DFT results

We ran PET-MAD-S 1.6 (machine-learned potential) on orthorhombic Ga3In2N2As3 (No. 44) (-0.5% [100] uniaxial strain) and found that its volume per atom is 19.4 A^3/atom.
When IrNiGe2 (Pmc21) is calculated with PET-OMat-S (machine-learned potential), the bulk modulus B_0 is 150 GPa.
We ran DFT-HSE06 on monoclinic ordered GeSe0.8Te0.2 (No. 12) (pressure: 0.5 GPa) and found that its calculated bandgap energy is 0.30 eV.
When cubic Cu (No. 225) is calculated with MS2, the N(E) within ~0.2 eV of E_F is 0.291 states/eV per atom, the ⟨v_F⟩ is 11.08 10⁵ m/s, the G_H is 71.02 GPa, the Hill Young's modulus E_H is 189.9 GPa, the C11 is 238.8 GPa and the C12 is 172.6 GPa. In experiments on Cu (Fm-3m), the shear modulus is 46 GPa (99.90% pure), the Young's modulus is 120 GPa (fcc), the C11 is 169 GPa (fcc) and the C12 is 121.4 GPa (fcc).
We ran HSE06@PBE on Zn4SnSiO8 (I-4) and found that its calculated bandgap energy is 3.62 eV.
When tetragonal Mo-Pb compound MoPb2 (No. 139) is calculated with DFT-PBE, the lowest zone-centre optic mode frequency (negative when imaginary) is 87.76 cm⁻¹.
When a 2D form of WSTe (+1% in-plane biaxial strain) is calculated with DFT-PBE (remark: doubtful), the electron affinity χ is 3.22 eV.
When GeSiCSn (Cm) (at 10 GPa) is calculated with DFT-PBEsol, the volume per atom is 16.1 A^3/atom.
When monoclinic zirconium molybdenum platinum silicide (ZrMoPt4Si6) (No. 6) (-0.75% [001] uniaxial strain) is calculated with DFT-PBEsol, the cell length a is 5.508 angstrom, the unit-cell edge length b is 3.563 angstrom, the unit-cell edge length c is 9.283 angstrom, the density ρ is 10.35 g/cm3, the ⟨d_NN⟩ is 2.454 angstrom and the shortest Si–neighbor distance in the first coordination shell is 2.403 angstrom.
We ran DFT-PBE on rhombohedral lithium tin oxide (Li8SnO6) (No. 148) and found that its calculated minimum vertical band gap is 3.900 eV.
When monoclinic AlB3N3P (No. 8) is calculated with GFN1-xTB (tight binding), the G_H is 69.91 GPa, the Hill Young's modulus E_H is 181.9 GPa, the Hill-averaged Poisson ratio is 0.301, the longitudinal wave velocity of the polycrystalline aggregate is 9.586 km s⁻¹ and the transverse sound velocity v_t of the polycrystalline aggregate is 5.116 km s⁻¹.
When trigonal titanium oxide (TiO2) (No. 152) is calculated with rigid-ion Morse (force field), the volume per atom is 19.2 A^3/atom. In the lab, TiO2 (P42/mnm) shows a volume of 10.41 Å³/atom (diffraction).
We ran DFT-PBEsol on monoclinic tantalum titanium vanadium carbide (Ta2TiVC4) (No. 10) ((010) biaxial strain, ε = +2%) and found that its N(E) within ~0.2 eV of E_F is 0.398 states/eV per atom, its E(ε) − E(0) is 16.00 meV per atom and its average in-plane normal stress (+ tensile, − compressive) is 12.60 GPa.
When rhombohedral CSi9 (No. 160) is calculated with GFN1-xTB (tight binding), the lowest zone-centre optic mode frequency (negative when imaginary) is 46.72 cm⁻¹.
We ran rVV10 on rhombohedral MoAsF (No. 160) (+1.5% [1-100] uniaxial strain) and found that its E(ε) − E(0) is 1.739 meV per atom and its applied uniaxial stress (σ > 0 for tension) is 2.301 GPa.
We ran DFT-PBEsol on Cd2SeTe (R3m) and found that its bulk modulus B_0 is 46 GPa.
When orthorhombic ordered Ge0.75Si0.25O2 (No. 65) ((001) biaxial strain, ε = +2%) is calculated with DFT-PBEsol, the volume per atom is 9.3 A^3/atom.
We ran SevenNet-l3i5 (machine-learned potential) on KNaMnF4 (I4mm) and found that its Γ-point frequency of the computational cell's topmost phonon branch is 470.3 cm⁻¹.
We ran DFT-PBEsol on C15 Ir2Ca (No. 227) and found that its density ρ is 13.42 g/cm3, its ⟨d_NN⟩ is 2.801 angstrom, its cell length a is 7.491 angstrom and its average distance from the Ca site to its 16 nearest neighbors is 3.140 angstrom. Experiment gives it a = 7.545 Å (powder).
We ran DFT-PBEsol on orthorhombic zirconium vanadium silicide (ZrVSi2) (No. 71) and found that its formation energy is -0.41 eV atom⁻¹.
When monoclinic ordered Sn0.25Ge0.25Si0.5O2 (No. 5) (-0.8% [100] uniaxial strain) is calculated with PBE+D3(BJ), the volume per atom is 13.8 A^3/atom.
When monoclinic scandium tantalum oxide (ScTaO4) (No. 7) (pressure: 12 GPa) is calculated with DFT-PBEsol, the cell length a is 4.867 angstrom, the unit-cell edge length b is 5.059 angstrom, the unit-cell edge length c is 4.947 angstrom, the density ρ is 7.980 g/cm3, the ⟨d_NN⟩ is 1.979 angstrom and the shortest Sc–neighbor distance in the first coordination shell is 2.010 angstrom.
When CdSi4 (Fmmm) is calculated with DFT-PBEsol, the volume per atom is 18.5 A^3/atom.
We ran rigid-ion Morse (force field) on rutile SnO2 (P42/mnm) (at 5 GPa) and found that its lowest zone-centre optic mode frequency (negative when imaginary) is 157.8 cm⁻¹.